Within DFT (r2SCAN), TaRhCoZn (space group I-4m2) (at 20 GPa) (remark: without LO-TO splitting) is found to have a highest phonon wavenumber at q = 0 (without LO–TO splitting) of 266 cm^-1.
As measured, unstrained InLiCs2Cl6 (R-3m) has a highest zone-centre phonon of 321 cm⁻¹ (powder, Raman). Within DFT-PBEsol, InLiCs2Cl6 (space group P-3m1, trigonal) (+1.5% uniaxial strain along [1-100]) (remark: without LO-TO splitting) is found to have a highest phonon wavenumber at q = 0 (without LO–TO splitting) of 341 cm^-1.
Pd2Ti (space group I4/mmm, tetragonal) (+2% uniaxial strain along [100]) was studied in DFT-PBEsol (remark: without LO-TO splitting), where its highest phonon wavenumber at q = 0 (without LO–TO splitting) equals 213 cm^-1.
Within rVV10, Pt2TaSSe5 (space group P3m1, trigonal) (remark: without LO-TO splitting) is found to have a highest phonon wavenumber at q = 0 (without LO–TO splitting) of 301 cm^-1.